Simulation summary

* Cd6Zn2SSe7 in P3m1: r²SCAN volume per atom 26.9 A^3/atom
* CsYW2O8 in P-3m1: GGA-PBEsol second-order elastic constant C33 22.39 GPa, second-order elastic constant C44 11.32 GPa, Poisson's ratio (Voigt–Reuss–Hill average) 0.257, polycrystalline longitudinal elastic wave velocity v_l 2.957 km s⁻¹, polycrystalline transverse sound velocity 1.691 km s⁻¹, Θ_D (elastic) 201.9 K
* CsNaHgS2 in I-4m2: mBEEF ΔE_f -0.94 eV per atom
* GaAl6P6As in R3m: PET-MAD-S 1.6 (machine-learned potential) (remark: without LO-TO splitting) ω_max(Γ) 479 1/cm
* HgI in Cmme: HSE06+D3(BJ) lowest zone-center optical phonon frequency (negative if imaginary) -101.7 1/cm
* TiSiO4 in F-43m: HSE cell parameter a 7.870 Å, ρ 1.907 g/cm³, average nearest-neighbour interatomic distance 1.646 Å
* TiCuAl4 in Amm2: GGA-PBEsol volume per atom 14.8 A^3/atom
* Ti2PtAl3 in R-3m: GGA-PBEsol second-order elastic constant C33 310.1 GPa, second-order elastic constant C44 96.59 GPa, Poisson's ratio (Voigt–Reuss–Hill average) 0.234, polycrystalline longitudinal elastic wave velocity v_l 6.426 km s⁻¹, polycrystalline transverse sound velocity 3.787 km s⁻¹, Θ_D (elastic) 502.0 K
* BaSrHf2O6 in Imm2: r²SCAN electron effective mass 0.60 m_0
* LuScB4 in Pmmm: HSE calculated bandgap energy 0.00 eV
* TaNb3C3 in R3m: r²SCAN DOS near E_F (about ±0.2 eV) 0.284 states/eV per atom
* SrEuCu2As2 in P-3m1, cell parameters taken from SrCaCu2As2: PBEsol+SOC calculated bandgap energy 0.00 eV
* MgCu3B in Amm2: GGA-PBEsol volume per atom 12.3 A^3/atom
* Mg2In2O5 in R3m: sX-LDA calculated direct gap E_g,dir 2.912 eV
* LiHgN in R3m: r²SCAN ΔE_f -0.27 eV per atom
* Ba3Zn2P4 in C2/m: PET-MAD-S 1.6 (machine-learned potential) isotropic shear modulus μ (Hill approximation) 29.72 GPa, Young's modulus (Voigt–Reuss–Hill average) 74.01 GPa, Poisson's ratio (Voigt–Reuss–Hill average) 0.245, polycrystalline longitudinal elastic wave velocity v_l 4.286 km s⁻¹, polycrystalline transverse sound velocity 2.491 km s⁻¹, Θ_D (elastic) 278.9 K
* TaNb2AlB8 in P6/mmm: MS-PBEl DOS near E_F (about ±0.4 eV) 0.237 states/eV per atom
* LaAuAl in C2/m: r²SCAN Au-site bond length averaged over the 7 nearest neighbours 2.954 Å
* Au2AgCuIn2 in C2: HSE DOS near E_F (about ±0.2 eV) 0.192 states/eV per atom
* CsAgLi2Sn2S4 in Cm: HSE (remark: without LO-TO splitting) ω_max(Γ) 483 1/cm
* CdPt5Sb in P4/mmm: TM DOS near E_F (about ±0.2 eV) 0.418 states/eV per atom
* CaO in F-43m: AFQMC volume per atom 17.9 A^3/atom; vs lab value: CaO (Fm-3m): volume 13.91 Å³/atom (diffraction)
* Li2NaInCl6 in R3, cell parameters taken from Li2AgInCl6: r²SCAN average nearest-neighbour interatomic distance 2.517 Å, Na-site bond length averaged over the 6 nearest neighbours 2.760 Å
* Fr2Na3Br2Cl3 in Cm: r²SCAN highest Γ-point phonon frequency of the simulation cell 197.7 1/cm, ΔE_mix vs. C2/m Fr2Na3Br5 and C2/m Fr2Na3Cl5 2.373 meV atom⁻¹
* NiSn in P63/mmc, uniaxially strained by +0.75% along [0001]: r²SCAN lowest zone-center optical phonon frequency (negative if imaginary) 134.7 1/cm
* TaNb2W3 in P4/mmm: r²SCAN cell parameter a 3.225 Å, unit-cell parameter c 9.688 Å, ρ 15.14 g/cm³, average nearest-neighbour interatomic distance 2.793 Å, average distance from W to its 8 nearest neighbors 2.794 Å
* Nb5Mo3 in P4/mmm, -1% biaxial strain parallel to (100): GGA-PBEsol volume per atom 16.4 A^3/atom
* SnSi3 in Imm2, uniaxially strained by +1.6% along [001]: GGA-PBEsol volume per atom 23.4 A^3/atom
* Sr3Ca3GeO8 in C2/m, +3% biaxial strain in the (001) plane, other dimensions held: rigid-ion Morse (force field) ΔE vs. the undeformed cell 18.03 meV atom⁻¹, avg. in-plane stress (+ = tension) 5.691 GPa
* LaIrAl5 in P4/mmm: GGA-PBEsol ΔE_f -0.57 eV per atom
* Cd4ZnO5 in I4: HSE calculated bandgap energy 1.05 eV; vs lab value: Cd0.8Zn0.2O (alloy, Fm-3m): optical gap 2.52 eV (film, Optical gap)
* hcp Ru in P63/mmc, +1.5% uniaxial strain along [11-20]: EAM (force field) lowest zone-center optical phonon frequency (negative if imaginary) 178.8 1/cm